C10H7N5O2 (Cc): calculated and measured properties

Volume. Calculations give 10.1 Å³/atom with r2SCAN+rVV10. Experiment gives 10.81 Å³/atom (293 K, diffraction).